Simulation summary

Measurements on CoSe2 (Pa-3) at ambient pressure find a volume of 16.76 Å³/atom (diffraction). PET-MAD-S 1.6 (machine-learned potential) predicts that CoSe2 (space group C2/m) (at 3 GPa) has a cell volume per atom of 17 Å³/atom.

SOGGA gives SrZnSi2O6 (space group R-3) (on the lattice of SrZnC2O6) a m_e* of 0.41 mₑ.

HSE06+D3 predicts that Sn2S3Se (space group P1) has a calculated bandgap energy of 1.7 eV.

mBEEF gives tetragonal XeF2 (space group I4/mmm) (-0.75% uniaxial strain along [001]) a m_e* of 1.57 mₑ.

MS1 gives tetragonal V2Ta2Si4As3P (space group I4mm) a density of states within about 0.4 eV of the Fermi energy of 0.226 states/eV per atom.

r2SCAN+D3(BJ) predicts that orthorhombic Zn2SnMgO4 (space group Imm2) has a calculated bandgap energy of 2.1 eV.

PET-OMat-S (machine-learned potential) predicts that Lu2Co3NiSi4 (space group I212121) has a cell volume per atom of 14 Å³/atom.

PBEsol gives trigonal Ti3HfSi2C6 (space group P3m1) (+2.4% uniaxial strain along [11-20], other dimensions held) (remark: doubtful) a m_h* (harmonic average over directions) of 2.562 mₑ.